crystal	space group	system	method	remark	result	measured
gallium nitride (GaN)	-	defect pair of Ca on the Ga site and a N-site vacancy, spin state with total moment 1 μB for defect charge +1 and 0 μB for defect charge 0	r²SCAN + one-dimensional multiphonon theory with HSE06 coupling	other routes probably dominate; such values missed their lab check badly, and real capture can be far faster	direct multiphonon electron capture cross-section at room temperature, charge state +1 1e-16 cm²	-
amorphous SiO2	-	reaction Si-O + H2 → Si-H + H-O of one molecule with one Si-O bond, at one 1.62 Å bond picked for a low transition state, with the attacked Si bonded to 4 O, and the leaving O to 2 Si at an angle of 132° to the bond, with the molecule beside it, before it reacts	r²SCAN+rVV10	a learned potential made the glass	net charge on the attacked Si by Bader partitioning 3.27 e; Bader charge on the leaving O atom -1.63 e; QTAIM charge of the molecule's attacking H atom 0.01 e; partial charge (Bader) on the transferred H -0.01 e	-
Zr$_{3}$O (zirconium oxide)	#167	-	rev-vdW-DF2	not checked against measurements	ΔE$_{f}$ -1.49 eV atom⁻¹	-
amorphous Si$_{3}$N$_{4}$ film surface with NH$_{2}$ and NH site densities of 4.3 and 4.3 nm⁻², respectively	-	HfI4 adsorbed on a full inhibitor layer of acetylacetone (enol) (bound by Hacac + NH2* → C5H7O2* + NH3; 3.4 per nm²), less one molecule per cell,, slab cell with a surface area of 1.16 nm²	r²SCAN+rVV10	one patch of a glass that a learned potential made; the slab has a lower form	shortest distance from the molecule's Hf to an inhibitor's O 2.07 Å; Hf height of the precursor above the pristine layer's top heavy atom 1.8 Å; Bader net charge of the adsorbate -0.05 e	-
bare monoclinic ZrO2(-111)	-	ordered monolayer of the carboxylic acid C5H10O2 (R-COOH → RCOO* + H*, R = butyl, H* on a surface anion)	rev-vdW-DF2	not checked against measurements; a small difference, which magnifies errors	reaction energy per additional molecule as coverage goes from 2.25 to 4.51 nm⁻² (negative if favourable) -1.5 eV	-
bond scission of adsorbed BCl$_{3}$ that gives BCl$_{2}$* and Cl* on molybdenum (111)	-	-	rev-vdW-DF2	-	length of the breaking Cl-B bond in the transition state 2.30 Å; ν‡ (magnitude of the imaginary frequency, fixed slab) 168 cm^-1; net atomic Bader charges summed over the adsorbate in the transition state -1.05 e; ZPE correction to the forward barrier -0.01 eV	-
bare W(110)	-	reaction [C2H6N]* + Hf(OtBu)4 → OtBu* + [C2H6N]Hf(OtBu)3 (Hf(OtBu)4 = tetrakis(tert-butoxo)hafnium) at a full inhibitor layer of bis(dimethylamino)dimethylsilane (bound by SiMe2(NMe2)2 → SiC4H12N* + C2H6N*; 1.3 per nm²), 1.48 nm² cell	optB88-vdW//r²SCAN+rVV10	not checked against measurements; from a constrained structure, not a true saddle	TS energy relative to separated reactants 3.19 eV; barrier height measured from the adsorbed state 4.36 eV	-
β1-PdZn	-	-	DFT (PBEsol)	-	lattice constant a 2.8604 Å; lattice constant c 3.3501 Å	a = 2.899, c = 3.346 Å (diffraction)